DFT results

- Au2 O3(010) surface (Fdd2), 12.8 Å thick film: HSE06@PBE IP 7.49 eV
- C1 S1 Ti1 Zr1(11$\bar{2}$0) surface (R3m), 6.7 Å thick film: GGA-PBE work function Φ 3.45 eV
- CaF2-type PtAl$_{2}$, v$_{Pt}^{0}$, 48 atoms/cell: LDA density of electronic states g(E) within roughly 0.4 eV on either side of the Fermi level 0.377 states/eV per atom
- TiNi2Al3 (P-3m1), (10-10) surface, 4.8 Å film: r2SCAN+rVV10 density of electronic states g(E) within roughly 0.2 eV on either side of the Fermi level 0.835 states/eV per atom
- Cu2InAlO4 (C2/m): GGA-PBEsol lowest zone-center optical phonon frequency (negative if imaginary) 105.2 cm^-1
- C1 N7 Ti8 (Cmmm), P$_{N}$ (site 1 of 3), 14.3% P-doped: GGA-PBEsol density of electronic states g(E) within roughly 0.4 eV on either side of the Fermi level 0.419 states/eV per atom
- Se2 Si1 (C2/c): HSE06@PBE calculated band gap 2.63 eV; vs lab value: Se2 Si1 (phase not stated): band gap = 2.4 eV
- TiVGe4 (F222), (110) surface, 8.5 Å film: GGA-PBEsol magnetic moment per atom 0.15 μB per atom
- Bi2 Ca1 O4 (Imma), Sb$_{Bi}$ (4-fold site), 1 of 8 replaced: HSE06@PBE calculated largest energy gap near the Fermi level 2.582 eV, calculated electronic gap between occupied and empty levels 2.582 eV
- Li5 Mg1 (P$\bar{6}$m2): MEAM (force field) V/N 21.4 A^3/atom
- Bi1 F6 Na1 (Fm$\bar{3}$m), Bi$_{i}^{0}$, 32-atom supercell, referenced to the pure elements: vdW-DF (remark: doubtful: it includes the strain energy of another functional's geometry) formation enthalpy -5.51 eV
- ZrHfO4 (Pc): CHGNet 0.3.0 (machine-learned potential) V/N 12.0 A^3/atom
- In2SbI, Se substituting for I in a sheet, 25% Se: PBE+rVV10L (remark: doubtful: the moment doesn't fit the electron count, so bands are partly filled on this k-mesh) net spin magnetisation per cell 0.556 μB, maximum local spin moment 0.056 μB
- rutile (TiO$_{2}$), (001) slab, 4.4 Å thick film: GGA-PBEsol IP 5.39 eV; vs lab value: ionisation energy = 7.36 eV (single crystal, (001) face, photoelectron spectroscopy)
- Mo1 S2 Se1 Te1 W1 (P3m1): GGA-PBEsol (remark: doubtful: it includes the strain energy of another functional's geometry) formation energy -0.64 eV per atom
- N1 Te2 Ti1 Zr1, Hf$_{Zr}$ in a sheet, 1 of 7 replaced: r2SCAN+D3(BJ) (remark: doubtful: it includes the strain energy of another functional's geometry) substitutional energy 0.21 eV
- Mg1 O1 (R$\bar{3}$m), O$_{i}^{0}$, 32-atom supercell at -2.4% (111) epitaxial strain: HSE calculated largest energy gap near the Fermi level 6.668 eV, calculated electronic gap between occupied and empty levels 6.668 eV; vs lab value: undoped Mg1 O1 (NaCl type, Fm-3m): band gap = 8.0 eV
- Hf1 O8 Ti1 Zr2 (I$\bar{4}$2m): HSEsol calculated largest energy gap near the Fermi level 5.058 eV, calculated electronic gap between occupied and empty levels 5.058 eV
- Sb4Se3Te3 (Pm), P substituting for Te (site 1 of 3), 1 in 12: PBE+D3(BJ) unit-cell parameter a 7.172 Å, lattice parameter b 4.110 Å, c lattice constant 9.933 Å, average nearest-neighbor distance at the 6-coordinate dopant site 2.903 Å, ΔV$_{atom}$/V$_{atom}$ -2.243 %
- C2 Hf1 Si1 (R3m), P$_{C}$ (next to 1 Hf and 3 Si), 1 of 14 replaced: r2SCAN+rVV10 (remark: doubtful: it includes the strain energy of another functional's geometry) substitutional energy -0.71 eV
- Cs2Ni3Se4 (Fmmm): GGA-PBE formation energy -0.66 eV per atom
- BaSrTi2O6 (I4mm): B3LYP calculated band gap 3.61 eV; vs lab value: Ba0.5Sr0.5TiO3 (alloy, Pm-3m): optical gap = 3.2 eV (film, spin-coated at 8000 rpm on Si(100), annealed 850 C, reflectance Tauc plot)
- FeB-type TiSi (Pnma): revPBE calculated band gap 0.00 eV; vs lab value: band gap = 0 eV (metallic, no gap)
- nickeline (NiAs) (P63/mmc), (11-20) surface, 5.5 Å film: GGA-PBE surface energy per unit area 1.00 J/m2